[DFT-PBE] linzhiite (iron disilicide), -1.5% uniaxial strain along [100]: mean atomic volume = 12.5 Å^3/atom [experimental value: unstrained FeSi2 (P4/mmm): volume = 12.88 Å³/atom (diffraction)]
[vdW-DF] MoVS4, sheet, +2% uniaxial strain in its plane, at right angles to a shortest lattice vector: D(E) averaged from about 0.2 eV below to about 0.2 eV above EF = 0.566 states/eV per atom, strain energy per atom = 3.657 meV per atom, uniaxial membrane stress (negative in compression) = 1.849 N/m